Crystal  Symmetry  Case  Theory  Remark  Result  lab value
yttrium orthoniobate (YNbO4)  P2/c  uniaxially strained by +1.2% along [100]  CHGNet 0.3.0 (machine-learned potential)  -  volume 12.7 Å³/atom  unstrained YNbO4 (C2/c): volume = 12.22 Å³/atom (diffraction)
InGeSb  P6_3mc  -  HSE06  -  formation energy 0.10 eV/atom  -
TiCu2Ag  I-4m2  -  PET-OMat-S (machine-learned potential)  -  volume 14.5 Å³/atom  -
Sc2CuAgSe4  I-42m  uniaxially strained by -0.75% along [001]  AM05  -  volume 25.2 Å³/atom  -
CsLi2Sb  Fm-3m  -  HSE12  -  lowest optical phonon at the zone centre (negative if imaginary) 69.47 cm⁻¹  -
Rh3V  Pm-3m  -  HSE12  without LO-TO splitting  highest zone-center phonon 253 cm-1  -
BeZn2SeTeS  Cm  -  PBEsol  -  mean electronic relative permittivity 7.210; long-wavelength refractive index (mean over directions) 2.685  -
CV2  P-3m1  uniaxially strained by +3% along [0001], zero transverse strain  PBEsol  without LO-TO splitting  highest zone-center phonon 688 cm-1  -
AuLaSrSTe2  Cmcm  -  PBEsol+D3  -  electron effective mass 0.20 m_e  -
rock-salt indium mononitride  -  under biaxial strain of -2.4% in the (110) plane, other dimensions fixed  HSE06  -  mean distance to the nearest neighbour 2.264 Å; shortest distance from In to its first shell of neighbours 2.264 Å; longest distance from In to its first shell of neighbours 2.292 Å  -
Ba2PtO4  Cmmm  -  HSE06  -  density 6.583 g/cm³; mean distance to the nearest neighbour 2.231 Å; lattice constant a 7.981 Å; lattice constant b 10.00 Å; lattice constant c 3.373 Å; mean distance from the Ba site to its 6 nearest neighbours 2.636 Å  -
In2Ir  C2/m  under biaxial strain of +4.5% in the (001) plane, other dimensions fixed  PBEsol  -  density of states within about 0.2 eV of the Fermi level 0.501 states/eV per atom; energy relative to the unstrained cell 53.61 meV/atom; mean in-plane stress, positive in tension 8.293 GPa  -
lithium caesium sulphate (CsLiSO4)  F-43m  constrained to the CsLiSeO4 lattice  AM05  -  lowest optical phonon at the zone centre (negative if imaginary) 46.14 cm⁻¹; mean electronic relative permittivity 2.177; long-wavelength refractive index (mean over directions) 1.475; birefringence (extraordinary less ordinary index) 0.000  -
Al2Ga2N3Sb  Cmm2  -  revTPSS  -  calculated band gap 0.00 eV  -
ordered MgTe0.25S0.75  P-43m  -  r2SCAN  -  volume 25.0 Å³/atom  -
MoHfN  P4/nmm  -  PBEsol  -  volume 12.9 Å³/atom  -